compound  space group  case  theory  volume [Å³/atom]  experiment
lithium zinc antimonide (LiZnSb)  P4/nmm, No. 129  -  MACE-MPA-0 (machine-learned potential)  21.0  -
LaTiFe<sub>4</sub>Si<sub>4</sub>  C2/m, No. 12  -1.5% uniaxial strain along [010]  PBE  14.5  -
Sn<sub>4</sub>Ge<sub>3</sub>C  P-43m, No. 215  -  LDA  24.3  -
ordered In<sub>0.5</sub>Ga<sub>0.5</sub>Se<sub>0.5</sub>Te<sub>0.5</sub>  Fmmm, No. 69  +0.75% biaxial strain in the (001) plane  PET-MAD-S 1.6 (machine-learned potential)  29.0  -
Li2NiIn  F-43m  -  PW91  15.0  -
MnCo<sub>3</sub>  Pm-3m, No. 221  -  MEAM (force field)  11.2  -
dicesium tin hexaiodide double perovskite  -  +0.75% biaxial strain in the (001) plane  PBEsol  43.0  unstrained Cs2SnI6 (Fm-3m): volume = 43.67 Å³/atom (293 K, diffraction)
VSnS<sub>4</sub>  P-3m1, No. 164  +0.5% uniaxial strain along [1-100]  PBE+D3(BJ)  19.6  -